Task: estimate the HSE06 result for LuAu$_5$ (F$\bar{4}$3m, no. 216).
Answer: average volume per atom 19.3 Å3/atom

Q: What does optB88-vdW give for mercury difluoride (Fm$\bar{3}$m, no. 225)?
A: The average volume per atom is 14.7 Å3/atom.
Experimentally, it has a volume of 14.17 Å³/atom (diffraction).

Task: estimate the LDA result for caesium auride oxide (Pm$\bar{3}$m, no. 221).
Answer: average volume per atom 34.9 Å3/atom
Experimentally, Cs3AuO (P63/mmc) has a volume of 37.49 Å³/atom (diffraction).

Q: What does SG4 give for InAlTe$_2$ (I4/mcm, no. 140)?
A: The average volume per atom is 28.1 Å3/atom.